## GaIn₂ (#189)
r2SCAN meta-GGA results
calculated E_gap: 0.0 eV

## BiTlSSe (#12)
HSE06 hybrid DFT results
calculated E_gap: 0.8 eV
lab value: BiTlSSe (trigonal layered, hexagonal setting, S/Se disordered, R-3m): band gap = 0.03 eV (2 K, infrared magneto-transmission)